Calculated properties

trigonal K2ThI6 (P-31m)
functional: HSE06
calculated E_gap: 4.26 eV

orthorhombic Os4Rh3B4 (Fmmm)
functional: PBE
calculated E_gap: 0.00 eV

orthorhombic InOBr (Pmmn)
functional: G0W0 with spin-orbit coupling
calculated E_gap: 4.10 eV

tetragonal ordered Na0.5Li0.5F (P-4m2)
functional: HSE06
calculated E_gap: 8.39 eV

Ra2LaI2Br5 (P21/m)
functional: HSE06
calculated E_gap: 3.93 eV

Ag3AuI4 (P-42m)
functional: HSE06
calculated E_gap: 1.95 eV

NaCl-type TlBr
functional: HSE06
calculated E_gap: 2.71 eV
experiment: TlBr (Pm-3m): band gap 2.68 eV

trigonal Cu2MgTe2 (P-3m1)
functional: HSE06
calculated E_gap: 1.01 eV

hexagonal VRuAs (P-62m)
functional: r2SCAN
calculated E_gap: 0.00 eV

wurtzite AlSb
functional: HSE06
calculated E_gap: 1.60 eV
experiment: AlSb (F-43m): band gap 1.63 eV (300 K, bulk)

monoclinic K3CuAu2Bi2 (C2/m)
functional: HSE06
calculated E_gap: 1.29 eV

monoclinic SrHgF4 (C2/c)
functional: HSE06
calculated E_gap: 4.33 eV